Calculated properties

KBPO4F in Cc
functional: DFT-r2SCAN
remark: without LO-TO splitting
highest zone-center phonon frequency: 1292 cm-1

Cu2O in Imma
functional: DFT-r2SCAN
remark: has imaginary modes; without LO-TO splitting
highest zone-center phonon frequency: 673 cm-1
observed: Cu2O (cuprite, Pn-3m): highest zone-centre phonon = 605 cm⁻¹ (single crystal, infrared reflectance with Kramers-Kronig transformation)

manganese tetraboride in Immm
functional: DFT-r2SCAN
remark: has imaginary modes; without LO-TO splitting
highest zone-center phonon frequency: 991 cm-1

Li2SnSe3 in Cc
functional: r²SCAN+rVV10
remark: without LO-TO splitting
highest zone-center phonon frequency: 391 cm-1

Ba2PrRuO6 in C2/m
functional: DFT-r2SCAN
remark: without LO-TO splitting
highest zone-center phonon frequency: 752 cm-1

americium(II) iodide in P21/c
functional: r²SCAN+rVV10
remark: without LO-TO splitting
highest zone-center phonon frequency: 117 cm-1

Ca4RuO6 in R-3c
functional: DFT-r2SCAN
remark: without LO-TO splitting
highest zone-center phonon frequency: 643 cm-1

Rb2PuO2Cl4 in C2/m
functional: r²SCAN+rVV10
remark: without LO-TO splitting
highest zone-center phonon frequency: 947 cm-1

Mg4Sb2O in I4/mmm
functional: DFT-r2SCAN
remark: without LO-TO splitting
highest zone-center phonon frequency: 372 cm-1

CuAuS in Cmcm
functional: DFT-r2SCAN
remark: without LO-TO splitting
highest zone-center phonon frequency: 395 cm-1

cubic Laves phase LaAl2 in Fd-3m
functional: DFT-r2SCAN
remark: without LO-TO splitting
highest zone-center phonon frequency: 312 cm-1

Ga4BiAs3 in P-43m
functional: r²SCAN+rVV10
remark: without LO-TO splitting
highest zone-center phonon frequency: 247 cm-1